First-principles data

We ran PBE+D3(BJ) on a substitutional indium impurity at the molybdenum site (next to 6 Se) in hexagonal MoSSe (P$\bar{6}$m2) (sublattice concentration 1/8) and found that its lattice parameter a is 3.222 Å, its length of lattice vector c is 12.59 Å, its average nearest-neighbor distance at the 6-coordinate dopant site is 2.710 Å and its volumetric strain based on volume per atom is 2.318 %. When a substitutional oxygen impurity at the hydrogen site in trigonal Ga$_2$BaH$_2$ (P$\bar{3}$m1) (sublattice concentration 1/12) is calculated with LDA (remark: doubtful: it includes the strain energy of another functional's geometry), the ΔE$_{sub}$ is -3.02 eV. When the trigonal Al$_2$Ga$_2$N$_3$P (11$\bar{2}$0) surface (P3m1) (6.6 Å thick) is calculated with PBE, the VBM depth below vacuum is 5.04 eV. We ran PBEsol on the InSb (110) surface (7.0 Å thick) and found that its VBM depth below vacuum is 4.56 eV. When the (110) surface of InSb (F-43m) is measured, the ionisation energy is 4.84 eV (single crystal, (110) face, 1x1 surface). When B20 RuSi is calculated with HSEsol (remark: doubtful: the step to a band edge, which was taken from another method's bands, may not hold here), the computed bandgap is 0.65 eV. Experimentally, RuSi (P213) has a band gap of 0.31 eV (activated resistivity). We ran vdW-DF2 on monoclinic ordered Ge$_{0.1}$Si$_{0.9}$ (Cm) (remark: doubtful: the k-points may have missed a band edge, or a crossing of bands) and found that its computed largest energy gap near the Fermi level is 0.983 eV and its computed occupied-unoccupied gap is 0.983 eV. When the rhombohedral GeP$_3$ (10$\bar{1}$1) surface (R$\bar{3}$m) (15.4 Å thick) is calculated with PBE, the vacuum work function is 4.33 eV. We ran HSE06@PBE on an atomically thin sheet of orthorhombic SnSe (Pnma) (N = 3 layers) and found that its computed minimum direct band gap is 1.381 eV. In the lab, bulk SnSe (orthorhombic (GeS-type, Pnma)) shows a smallest direct gap of 1.07 eV (single crystal, 20 K, photoreflectance).